{"formula": "double perovskite Ca3WO6", "case": "under +1.5% shear between [100] and [010]", "xc": "PBEsol", "static dielectric constant ε_0": 27.1, "experimental value": "unstrained Ca3WO6 (P21/c): static permittivity 15.3 (polycrystal, microwave dielectric measurement)"}
{"formula": "Li2InGaSe4", "sg": "I-4, #82", "case": "at a pressure of 3 GPa", "xc": "PBEsol", "static dielectric constant ε_0": 8.8}
{"formula": "Ba6SnS8", "sg": "Fm-3m, #225", "xc": "PBEsol", "remark": "doubtful", "static dielectric constant ε_0": 13.1}
{"formula": "Cs2MgPbSe4", "sg": "I-42m, #121", "xc": "PBEsol", "remark": "doubtful", "static dielectric constant ε_0": 9.4}
{"formula": "LuSc3N2O3", "sg": "Cm, #8", "xc": "PBEsol", "static dielectric constant ε_0": 22.5}
{"formula": "cotunnite HfO2", "case": "-2% uniaxial strain parallel to [010]", "xc": "r2SCAN", "static dielectric constant ε_0": 25.6, "experimental value": "HfO2 (phase not stated): static permittivity 25 (gate dielectric)"}
{"formula": "YScIn2N4", "sg": "P2/m, #10", "xc": "PBEsol", "static dielectric constant ε_0": 49.0}
{"formula": "Rb2PtSe2", "sg": "Immm, #71", "xc": "PBEsol", "static dielectric constant ε_0": 9.7}
{"formula": "Cs3AsS3", "sg": "R3m, #160", "xc": "PBEsol", "static dielectric constant ε_0": 9.4}
{"formula": "rhombohedral LaAlO3", "sg": "R-3c, #167", "case": "(0001) biaxial strain, ε_∥ = -4.5%, ε_⊥ = 0", "xc": "SG4", "static dielectric constant ε_0": 21.9, "experimental value": "unstrained LaAlO3 (rhombohedral perovskite, R-3c): static permittivity 23 (298 K)"}
{"formula": "SbNO", "sg": "Cc, #9", "case": "under biaxial strain of -0.5% in the (001) plane", "xc": "r2SCAN", "static dielectric constant ε_0": 7.3}
{"formula": "K2SF6", "sg": "Fm-3m", "xc": "PBEsol", "static dielectric constant ε_0": 10.1}